Computed values

Crystal, Symmetry, Case, Theory, Remark, Result, experimental value
NbPtSe2Te2, #10, -, PBE, -, D(E) averaged from about 0.2 eV below to about 0.2 eV above EF 0.559 states/eV per atom, -
ordered Ta0.4Nb0.6N, #187, +1.2% biaxial strain in the (0001) plane, PBE, doubtful, D(E) averaged from about 0.2 eV below to about 0.2 eV above EF 0.088 states/eV per atom, -
Nb3V3Sn2, #155, +1.6% biaxial strain in the (0001) plane, WC, -, D(E) averaged from about 0.2 eV below to about 0.2 eV above EF 1.271 states/eV per atom; E_strained − E_unstrained 4.565 meV per atom; mean biaxial stress (tension positive) 3.046 GPa, -
WPt, #65, on the lattice of WAg, LAK, -, D(E) averaged from about 0.2 eV below to about 0.2 eV above EF 1.055 states/eV per atom; mean Fermi velocity ⟨vF⟩ 4.891 10⁵ m/s, -
ordered PtSi0.25Ge0.75, #6, "+1% biaxial strain in the (010) plane, other dimensions held", PBEsol, -, D(E) averaged from about 0.2 eV below to about 0.2 eV above EF 0.253 states/eV per atom; E_strained − E_unstrained 3.298 meV per atom; mean biaxial stress (tension positive) 3.473 GPa, -
delta-vanadium nitride, -, -, PBE, -, D(E) averaged from about 0.2 eV below to about 0.2 eV above EF 0.869 states/eV per atom; mean Fermi velocity ⟨vF⟩ 4.273 10⁵ m/s; VRH shear modulus G 161.1 GPa; isotropic Young's modulus in the Voigt–Reuss–Hill (VRH) scheme 413.6 GPa; second-order elastic constant C11 624.9 GPa; second-order elastic constant C12 165.9 GPa, "shear modulus = 159 GPa (isotropic average), Young's modulus = 380 GPa (cubic, 298 K); VN (Fm-3m): C11 = 533 GPa (film, line-focus acoustic microscopy), C12 = 135 GPa (film, line-focus acoustic microscopy)"
ScTiO3, #167, on the lattice of ScYO3, PBE, -, D(E) averaged from about 0.2 eV below to about 0.2 eV above EF 0.775 states/eV per atom; spin polarization near the Fermi level 100 %; largest local spin magnetic moment μ_spin 0.883 Bohr magnetons, -
Ca3In, #225, +1.5% biaxial strain in the (111) plane, PBE, -, D(E) averaged from about 0.2 eV below to about 0.2 eV above EF 0.690 states/eV per atom; mean Fermi velocity ⟨vF⟩ 4.166 10⁵ m/s; E_strained − E_unstrained 3.061 meV per atom; mean biaxial stress (tension positive) 0.937 GPa, -
Ti2NbAl5, #25, -2% biaxial strain in the (100) plane, LDA, -, D(E) averaged from about 0.2 eV below to about 0.2 eV above EF 0.482 states/eV per atom, -
hexagonal rhenium diboride, -, "+2% uniaxial strain along [1-100], other dimensions held", r2SCAN, -, D(E) averaged from about 0.2 eV below to about 0.2 eV above EF 0.198 states/eV per atom; E_strained − E_unstrained 7.328 meV per atom; applied uniaxial stress (σ > 0 for tension) 12.68 GPa, -
PbSi3C2Ge2, P3m1, -, GFN1-xTB (tight binding), -, D(E) averaged from about 0.2 eV below to about 0.2 eV above EF 0.215 states/eV per atom; second-order elastic constant C11 185.2 GPa; second-order elastic constant C12 115.7 GPa; second-order elastic constant C13 44.34 GPa; second-order elastic constant C33 174.4 GPa; second-order elastic constant C44 -14.03 GPa, -
L12 Fe3Ga, -, -2.4% uniaxial strain along [001], LDA, -, D(E) averaged from about 0.2 eV below to about 0.2 eV above EF 0.768 states/eV per atom; spin polarization near the Fermi level 3.50 %; largest local spin magnetic moment μ_spin 2.158 Bohr magnetons; E_strained − E_unstrained 1.329 meV per atom; applied uniaxial stress (σ > 0 for tension) -1.286 GPa, unstrained Fe3Ga (Fm-3m): ordered moment = 1.7 μB (for Fe)
Co3Ni3Cd2N2, Pmmm, "+4.5% uniaxial strain along [100], other dimensions held", PBEsol, -, D(E) averaged from about 0.2 eV below to about 0.2 eV above EF 0.880 states/eV per atom; spin polarization near the Fermi level -49.82 %; largest local spin magnetic moment μ_spin 1.067 Bohr magnetons; E_strained − E_unstrained 22.52 meV per atom; applied uniaxial stress (σ > 0 for tension) 13.55 GPa, -
W, Im-3m, -, PBE, -, D(E) averaged from about 0.2 eV below to about 0.2 eV above EF 0.449 states/eV per atom; mean Fermi velocity ⟨vF⟩ 7.867 10⁵ m/s; VRH shear modulus G 148.5 GPa; isotropic Young's modulus in the Voigt–Reuss–Hill (VRH) scheme 383.0 GPa; second-order elastic constant C11 514.2 GPa; second-order elastic constant C12 198.1 GPa, "shear modulus = 150 GPa (soft), Young's modulus = 400 GPa (bulk), C11 = 523.27 GPa (bcc, single crystal, 300 K), C12 = 198 GPa (bcc, single crystal, 298 K)"
Ti4CdSnC2, P-6m2, -, PBE, -, D(E) averaged from about 0.2 eV below to about 0.2 eV above EF 0.428 states/eV per atom, -
TaVSe5, #107, at 6 GPa, PBEsol, -, D(E) averaged from about 0.2 eV below to about 0.2 eV above EF 0.584 states/eV per atom; largest local spin magnetic moment μ_spin 0.000 Bohr magnetons, -
ordered PdGe0.5Si0.5, #31, +2% biaxial strain in the (100) plane, r2SCAN, -, D(E) averaged from about 0.2 eV below to about 0.2 eV above EF 0.248 states/eV per atom, -
NiFe, #12, -0.75% biaxial strain in the (001) plane, PBEsol, -, D(E) averaged from about 0.2 eV below to about 0.2 eV above EF 0.884 states/eV per atom; mean Fermi velocity ⟨vF⟩ 2.968 10⁵ m/s; spin polarization near the Fermi level -52.87 %; largest local spin magnetic moment μ_spin 2.510 Bohr magnetons; E_strained − E_unstrained 1.361 meV per atom; mean biaxial stress (tension positive) -2.580 GPa, "unstrained Fe0.5Ni0.5 (alloy, Fm-3m): ordered moment = 2.6 μB (for Fe, neutron diffraction and magnetometry)"
MnSnNP, #156, +1% uniaxial strain along [1-100], SCAN, -, D(E) averaged from about 0.2 eV below to about 0.2 eV above EF 0.329 states/eV per atom; mean Fermi velocity ⟨vF⟩ 3.796 10⁵ m/s; spin polarization near the Fermi level -1.84 %; largest local spin magnetic moment μ_spin 2.990 Bohr magnetons, -
HfNi2Si2, I4/mmm, +1% biaxial strain in the (100) plane, PBEsol, -, D(E) averaged from about 0.2 eV below to about 0.2 eV above EF 0.533 states/eV per atom; E_strained − E_unstrained 2.261 meV per atom; mean biaxial stress (tension positive) 2.776 GPa, -
HfTiSi2, Pmc21, "+2.4% uniaxial strain along [100], other dimensions held", r2SCAN, -, D(E) averaged from about 0.2 eV below to about 0.2 eV above EF 0.241 states/eV per atom, -
cubic CaMoO3, -, -, WC, -, D(E) averaged from about 0.2 eV below to about 0.2 eV above EF 0.366 states/eV per atom, -
NiRu, #221, -, PBEsol, -, "D(E) averaged from about 0.2 eV below to about 0.2 eV above EF 1.129 states/eV per atom; mean Fermi velocity ⟨vF⟩ 4.264 10⁵ m/s; isotropically averaged Drude plasma energy 7.463 eV; product of resistivity and electron mean free path, averaged over directions 4.661 10⁻¹⁶ Ω m²", -
rock-salt niobium carbide, #225, +1.5% biaxial strain in the (001) plane, PBEsol, -, D(E) averaged from about 0.2 eV below to about 0.2 eV above EF 0.381 states/eV per atom; mean Fermi velocity ⟨vF⟩ 7.875 10⁵ m/s, -